{"compound": "YAl2Si2", "space_group": "P-3m1", "lab value": "volume = 20.06 Å³/atom (diffraction)", "method": "DFT (r2SCAN)", "volume [Å³/atom]": 20.0}
{"compound": "BaGa2SiTe6", "space_group": "I222", "method": "hybrid DFT (HSE06)", "calculated band gap [eV]": 0.79}
{"compound": "UIn3", "space_group": "I4/mmm", "method": "DFT (r2SCAN)", "net moment [μB/atom]": 0.00}
{"compound": "Zr3Sn2C2", "space_group": "P-3m1", "system": "compare: mixture", "method": "DFT (PBE)", "band gap in PBE [eV]": 0.00}
{"compound": "Na3RhF6", "space_group": "P21/c", "system": "(10-1) surface", "method": "r2SCAN+rVV10", "surface energy [J/m2]": 0.64}
{"compound": "monoclinic Li2SnO3", "space_group": "C2/c", "method": "hybrid DFT (HSE06)", "calculated band gap [eV]": 5.09}
{"compound": "Na2CaCl4", "space_group": "Pbam", "method": "r2SCAN+rVV10", "energy of formation [eV/atom]": -2.42}
{"compound": "Ge:Ga ([Ga] = 10^19.8 cm⁻³) grown at 850 °C", "method": "VASP (PBEsol)", "remark": "an upper limit", "log10 of the compensating charge per cm³": 12}
{"compound": "In2O3: In2O3 with 3 O removed, in charge state +2, structure a92bfe", "method": "Our DFT code (PBEsol)", "energy from the start [eV]": 0.01}
{"compound": "LiBa2TcO6", "space_group": "Fm-3m", "system": "(111) surface plane, against: water", "method": "band alignment (HSE06, as a correction to r2SCAN+rVV10)", "margin for making hydrogen at pH 7 by HSE06 [eV]": 0.87, "margin for making oxygen at pH 7 by HSE06 [eV]": 0.19, "limiting margin for splitting neutral water by HSE06 [eV]": 0.19}
{"compound": "thorium tungstate (ThW2O8)", "space_group": "P-3m1", "method": "rev-vdW-DF2", "net moment [μB/atom]": 0.00}
{"compound": "β-divanadium nitride", "system": "(10-10) surface plane", "method": "DFT (r2SCAN)", "surface energy [J/m2]": 3.02}